formula	symmetry	system	theory	remark	result	observed
Nb4N5	I4/m	-	r²SCAN	-	mean atomic volume 11.3 Å³ per atom	volume = 11.28 Å³/atom (diffraction)
Ca5H5BrCl9	P1	middle pair	PBEsol	-	lattice constant a 10.78 Å; cell length b 10.99 Å; lattice parameter c 10.95 Å; minimum Br–Br separation 5.747 Å	-
RhAl6Ge2	P31m, no. 157	neutral Al vacancy (11-fold site), cell size N_atoms = 54	HISS	-	DOS near EF (about ±0.4 eV) 0.175 states/eV per atom	-
TiMo5Al2	P-4m2, no. 115	Si replacing Al, 1 of 8 replaced	r²SCAN	-	substitution energy -0.68 eV	-
MgCd3Hg2Te6	P3m1, no. 156	-	r²SCAN	-	lattice constant a 4.627 Å; lattice parameter c 22.73 Å	-
Ti2S3	R-3, no. 148	Sb replacing S, 1 of 18 replaced	GFN1-xTB (tight binding)	-	DOS near EF (about ±0.4 eV) 2.603 states/eV per atom	-
Ba4PbAt4	C2/m	-	PET-MAD-S 1.6 (machine-learned potential)	-	polycrystalline shear modulus in the Voigt-Reuss-Hill approximation 6.20 GPa; aggregate Young's modulus Y (VRH) 15.47 GPa; Hill-averaged Poisson ratio 0.248; longitudinal sound speed in the polycrystalline material 1.818 km s⁻¹; transverse acoustic velocity vT in polycrystalline form 1.053 km s⁻¹; Debye temperature (elastic) 92.81 K	-
ZrSnS2Te2	P3m1, no. 156	-	r2SCAN+D3(BJ)	-	DOS near EF (about ±0.4 eV) 0.312 states/eV per atom	-
NaLaTi2O6	Pmn21	neutral O vacancy (site 2 of 4), 40-atom cell, from the pure elements	MACE-MPA-0 (machine-learned potential)	-	defect formation enthalpy ΔHf 5.01 eV	-
Ba2NiB2O6 (010) surface	C2/m, no. 12	7.9-Å-thick slab	rMS-RPBEl	-	largest single-site spin moment (m_max) 1.707 μB	-
Sc4Pt2AuAg	R-3m	(11-20) surface, 4.7 Å film	r²SCAN	-	average nearest-neighbor distance ⟨dNN⟩ 2.664 Å; z_max − z_min of the slab's atomic positions 2.372 Å; min. internuclear distance 2.592 Å	-
Pt4SSe6Te	Cm, no. 8	neutral Pt vacancy (site 3 of 4), cell size N_atoms = 24	HSE06	doubtful: a missing or small moment may come from starting with too little spin, or none	DOS near EF (about ±0.4 eV) 0.389 states/eV per atom	-